Computed values

According to HSE06@PBE, 3C-SiC [F-43m] has a calculated E_gap of 2.26 eV. When it is measured, the band gap is 2.4 eV (cubic 3C zincblende).

According to PBE, TaBiCa₂O₆ [I4/m] (at a pressure of 5 GPa) has a calculated E_gap of 2.49 eV.